First-principles data

## Ti3VSi2 (Cmmm)
DFT-PBEsol results
polycrystalline P-wave velocity: 7.151 km/s
polycrystalline transverse sound velocity: 3.812 km/s
Debye temperature from elastic constants: 522.5 K

## V2HfWS8 (#25)
DFT-r2SCAN results
remark: doubtful: it includes the strain energy of another functional's geometry
formation enthalpy: -1.08 eV per atom

## Ba2Ca8ZnCd (#139)
DFT-r2SCAN results
mass per unit volume: 2.651 g/cm3
mean distance to the closest neighbouring atom: 3.590 Å
a: 5.515 Å
c lattice constant: 31.84 Å
average distance from Zn to its 8 nearest neighbors: 3.281 Å
average distance from Cd to its 8 nearest neighbors: 3.281 Å

## GdCuO2 (#194), 1.5 GPa
DFT-HSE06 results
remark: without LO-TO splitting
highest Γ-point phonon frequency: 733 cm^-1

## Y3SbBi2 (#164)
MACE-MPA-0 (machine-learned potential) results
lowest zone-centre optic mode frequency (negative when imaginary): 66.77 cm^-1

## GeSi10C (#156)
DFT-PBEsol results
elastic tensor component C44: 55.73 GPa
VRH Poisson's ratio: 0.251
estimated Vickers hardness (empirical correlation): 8.675 GPa
polycrystalline P-wave velocity: 7.974 km/s
polycrystalline transverse sound velocity: 4.598 km/s
Debye temperature from elastic constants: 573.5 K

## TaNi2Si2 (I4/mmm)
mBEEF results
volume per atom: 12.4 A^3/atom

## Mg7BeSe8 (#156)
DFT-PBEsol results
formation enthalpy: -1.14 eV per atom

## InGa4AsP4 (#160)
DFT-PBEsol results
elastic tensor component C13: 38.45 GPa
elastic tensor component C33: 158.4 GPa
elastic tensor component C44: 39.72 GPa
VRH Poisson's ratio: 0.254
estimated Vickers hardness (empirical correlation): 6.813 GPa
polycrystalline P-wave velocity: 5.486 km/s

## SrMgS2O8 (#148), under biaxial strain of +1.5% in the (0001) plane
HISS results
calculated band gap: 9.30 eV

## SrLi2GeS2Se2 (#5), +2% biaxial strain parallel to (001), zero out-of-plane strain
DFT-r2SCAN results
mean distance to the closest neighbouring atom: 2.450 Å
shortest Sr–X distance (X in the first shell): 3.186 Å
maximum distance from Sr to its first-shell neighbors: 3.354 Å

## W3Rh (#71)
DFT-HSE06 results
calculated band gap: 0.00 eV

## yttrium orthoaluminate (YAlO3) (#156), under biaxial strain of -1% in the (0001) plane
DFT-HSE06 results
calculated band gap: 4.48 eV

## InGa4P3Sb2 (#160)
OFR2 results
calculated band gap: 0.00 eV

## CsSrH2F (#123), 1 GPa
r2SCAN+D3(BJ)-ATM results
lowest zone-centre optic mode frequency (negative when imaginary): 54.58 cm^-1
mean high-frequency relative permittivity: 2.807
n∞ (orientational average): 1.675
birefringence (ne − no): -0.007

## PtAlSn (#216)
DFT-HSE06 results
remark: doubtful
mean density of states in a window of roughly ±0.4 eV centred on EF: 0.276 states/eV per atom

## Cs2Au2TiS4 (#21)
DFT-PBEsol results
hole effective mass mh* harmonically averaged over directions: 0.677 mₑ
Hill-averaged shear modulus GH: 19.07 GPa
E_Hill: 48.07 GPa
maximum phonon frequency at Γ (simulation cell): 400.9 cm^-1
VRH Poisson's ratio: 0.261
polycrystalline P-wave velocity: 3.159 km/s

## wurtzite BeO (P63mc)
DFT-r2SCAN results
remark: without LO-TO splitting
highest Γ-point phonon frequency: 890 cm^-1
measured: highest zone-centre phonon = 1097 cm⁻¹ (bromellite, Raman)

## MgCdIn (F-43m)
optB88-vdW results
mean density of states in a window of roughly ±0.4 eV centred on EF: 0.381 states/eV per atom

## SrGaAlTe4 (#125)
DFT-PBEsol results
formation enthalpy: -0.77 eV per atom

## Mg2NBr (#160)
GLLB-SC results
effective mass of electrons: 0.25 mₑ

## 4H-ZnS (P63mc)
DFT (LDA) results
volume per atom: 18.5 A^3/atom
measured: volume = 19.81 Å³/atom (4-layer polytype, diffraction)

## SrMgPtGe2 (#119), under biaxial strain of +2.25% in the (001) plane
HSE12 results
lowest zone-centre optic mode frequency (negative when imaginary): 63.49 cm^-1

## strontium carbonate (SrCO3) (#12)
HISS+SOC results
volume per atom: 13.4 A^3/atom
measured: SrCO3 (Pnma): volume = 12.95 Å³/atom (diffraction)